Calculated properties

Formula	Symmetry	Case	experiment	Method	Remark	Result
hexagonal AlBaSi	P-6m2, no. 187	on the lattice of BaAlGe	-	r²SCAN	-	electronic DOS in a window of about ±0.2 eV centered on the Fermi energy 0.478 states/eV per atom; mean magnitude of the group velocity on the Fermi surface 4.746 10⁵ m/s; arithmetic mean of the Voigt and Reuss shear moduli 38.54 GPa; Young's modulus E in the Hill approximation 90.77 GPa; elastic stiffness constant C11 112.6 GPa; elastic stiffness constant C12 26.01 GPa
Ti3Al	P63/mmc	at 3 GPa	Ti3Al (P63/mmc) at ambient pressure: bulk modulus 113 GPa	GGA-PBEsol	-	bulk modulus B_0 133 GPa
tetragonal Al2Ge	I4/mcm, no. 140	on the lattice of Hf2Ge	-	SCAN	-	calculated band gap E_g 0.00 eV
rutile O2Sn	-	+1.5% biaxial strain in the (001) plane, other dimensions held	unstrained O2Sn (rutile, P42/mnm): band gap 3.54 eV (298 K, direct)	HSE	-	calculated band gap E_g 2.33 eV
C15 Rh2Y	-	-	volume 17.29 Å³/atom (diffraction)	GGA-PBE	-	cell volume per atom 18.0 Å^3/atom
Al2BAs3	I-4m2	-1.5% biaxial strain in the (110) plane	-	PBEsol+D3(BJ)	-	cell volume per atom 19.1 Å^3/atom
tetragonal AgTi	P4/nmm, no. 129	-	formation enthalpy -3.199 kJ/mol (powder, direct synthesis calorimetry)	GGA-PBEsol	-	formation energy from the elements -0.08 eV/atom
tetragonal GeO2	-	at 3 GPa	GeO2 (rutile, P42/mnm) at ambient pressure: band gap 4.68 eV	HSE06@PBE	-	calculated band gap E_g 3.57 eV
tetragonal Al5NbTi2	P4/mmm, no. 123	-	-	r²SCAN	-	electronic DOS in a window of about ±0.2 eV centered on the Fermi energy 0.442 states/eV per atom; arithmetic mean of the Voigt and Reuss shear moduli 85.88 GPa; Young's modulus E in the Hill approximation 209.5 GPa; elastic stiffness constant C11 199.5 GPa; elastic stiffness constant C12 110.8 GPa; elastic stiffness constant C13 68.16 GPa
B1 MgS	-	-	highest zone-centre phonon 240 cm⁻¹ (infrared spectroscopy)	GGA-PBEsol	without LO-TO splitting	highest Γ-point phonon frequency 245 cm⁻¹
orthorhombic Mo3Ti	Cmmm, no. 65	-	-	r²SCAN	-	lowest q = 0 optical phonon frequency ν_opt (minus sign if imaginary) 108.4 cm⁻¹
TiHfCP	P3m1	-	-	GGA-PBEsol	without LO-TO splitting	highest Γ-point phonon frequency 555 cm⁻¹